Calculated properties

With PET-OMAD-S (machine-learned potential), we obtain for PbGeSTe [Pmm2] (remark: without LO-TO splitting) a highest zone-center phonon frequency of 143 cm-1.

With PET-OMat-S (machine-learned potential), we obtain for PdNi3Si4 [Pm] (remark: without LO-TO splitting) a highest zone-center phonon frequency of 404 cm-1.

Calculations on AgO [P42/mmc] (-1.6% biaxial strain in the (001) plane) with PET-OMAD-S (machine-learned potential) (remark: without LO-TO splitting) yield a highest zone-center phonon frequency of 494 cm-1.

With non-SCC DFTB (tight binding), we obtain for Si5C3 [P-43m] (-3% biaxial strain in the (001) plane) (remark: without LO-TO splitting) a highest zone-center phonon frequency of 774 cm-1.

Calculations on platinum disulfide [P-3m1] with GFN1-xTB (tight binding) (remark: without LO-TO splitting) yield a highest zone-center phonon frequency of 258 cm-1. As measured, PtS2 (P-3m1) has a highest zone-centre phonon of 343 cm⁻¹ (film, Raman).

Calculations on TaWMoN3 [R3] (+1.5% biaxial strain in the (0001) plane) with PET-MAD-S 1.6 (machine-learned potential) (remark: without LO-TO splitting) yield a highest zone-center phonon frequency of 497 cm-1.

With r2SCAN, we obtain for HgZnSSe [R3m] (-3.6% uniaxial strain along [0001]) (remark: without LO-TO splitting) a highest zone-center phonon frequency of 279 cm-1.

Calculations on Pb2TiSnO6 [Pmm2] with PBEsol (remark: without LO-TO splitting) yield a highest zone-center phonon frequency of 719 cm-1.

With PET-OMat-S (machine-learned potential), we obtain for RuCoSi4 [R-3m] (remark: without LO-TO splitting) a highest zone-center phonon frequency of 335 cm-1.

Calculations on In2Ga3N5 [R3m] with SevenNet-l3i5 (machine-learned potential) (remark: without LO-TO splitting) yield a highest zone-center phonon frequency of 649 cm-1.

Calculations on SiGe [R-3m] with PET-OMAD-S (machine-learned potential) (remark: without LO-TO splitting) yield a highest zone-center phonon frequency of 459 cm-1. In the lab, Si0.5Ge0.5 (diamond-type random alloy, Fd-3m) shows a highest zone-centre phonon of 490 cm⁻¹ (film, 300 K, Raman scattering).

Calculations on zinc-blende ZnS with PBE (remark: without LO-TO splitting) yield a highest zone-center phonon frequency of 261 cm-1. Measurements on it find a highest zone-centre phonon of 277 cm⁻¹ (Raman scattering at room temperature).